Computed values

PBE+D3(BJ) run on ClNZn₂ (space group P3m1) finished: calculated bandgap energy = 0.00 eV [experiment: ClNZn2 (Pna21): band gap = 3.21 eV]
HSE06@PBE run on ordered Sn₀.₂Si₀.₈ (space group Cm) finished: calculated bandgap energy = 0.80 eV